We ran HISS on Hf3VCo4 (P4/mmm) (biaxial ε_∥ = +2%, (001) plane) and found that its net magnetic moment μ is 0.63 Bohr magnetons per atom.

When Fe2PdPt6 (C2/m) is calculated with PBEsol, the net magnetic moment μ is 0.88 Bohr magnetons per atom.

When MnFeSi (Cm) is calculated with r2SCAN, the net magnetic moment μ is 0.00 Bohr magnetons per atom.

We ran PBEsol on TlCoCl3 (P63/mmc) (spins 90° spiral) and found that its net magnetic moment μ is 0.00 Bohr magnetons per atom.

When AgFe2SbTe4 (I-42m) is calculated with r2SCAN (remark: not the ground state), the net magnetic moment μ is 0.80 Bohr magnetons per atom.

When CsVAs2S7 (C2) is calculated with r2SCAN, the net magnetic moment μ is 0.18 Bohr magnetons per atom.

When URhAl (P-62m) is calculated with r2SCAN, the net magnetic moment μ is 0.75 Bohr magnetons per atom. Experimentally, URhAl (P-62m) has a saturation moment per atom of 0.35 μB (single crystal, 2 K, SQUID magnetometry).

We ran HSE06 on Pb4MnSe2Te3 (I4mm) (remark: not the ground state) and found that its net magnetic moment μ is 0.50 Bohr magnetons per atom.